| Formula | Symmetry | System | Method | Result | experiment |
|---|---|---|---|---|---|
| NaBa2AgBr6 | R3 | - | HSE06 | calculated band gap 4.37 eV | - |
| LiScAuGa | F-43m | on the lattice of LiScAuAl | HSE06 | calculated smallest direct gap 1.454 eV | - |
| orthorhombic lanthanum lutetium oxide | - | +1% uniaxial strain along [100] | PBEsol+D3(BJ) | calculated band gap 4.09 eV | LaLuO3 (Pnma): optical gap = 5.6 eV (at an unstated temperature, on a single crystal) |
| Sc₄IrAu | P4/mmm | on the lattice of Ti4IrAu | TM | magnetic moment 0.49 μB per atom | - |